First-principles data

formula; symmetry; method; volume per atom [Å³ per atom]; experiment
zinc-blende CSn; -; PET-MAD-S 1.6 (machine-learned potential); 16.1; -
ordered PdSi0.5Ge0.5; Pmc21; WC; 15.5; -
ordered Sn0.25Si0.25Ge0.5; P3m1; DFT (LDA); 24.3; -
Al2O3; R3m; DFT-PBEsol; 9.1; Al2O3 (R-3c): volume 8.47 Å³/atom (diffraction)
ordered Hf0.5Zr0.5O2; I-4m2; PBE+U; 14.4; -
N4Sc3Ti; Pm-3m; DFT-PBEsol; 10.6; -
ordered AlAs0.25P0.75; P-43m; DFT-PBEsol; 21.0; -
cubic BaO3Ti; -; DFT-r2SCAN; 12.7; volume 12.86 Å³/atom (diffraction)
β-Cl2Mg; -; r2SCAN+D3(BJ); 21.8; volume 22.68 Å³/atom (diffraction)
Bi2CdSi; I-42d; r2SCAN+D4; 33.2; -
In2AlAsSb2; F222; DFT-r2SCAN; 24.6; -
Th2FeReB8; Amm2; DFT-r2SCAN; 11.0; -
GeSiTi; C2/c; DFT (LDA); 14.3; -
Al4PAs2Sb; P3m1; DFT-r2SCAN; 23.8; -
wurtzite MgO; P63mc; DFT-PBEsol; 11.9; MgO (Fm-3m): volume 9.34 Å³/atom (diffraction)
PtSe2Te2Ti; Pm; rev-vdW-DF2; 23.9; -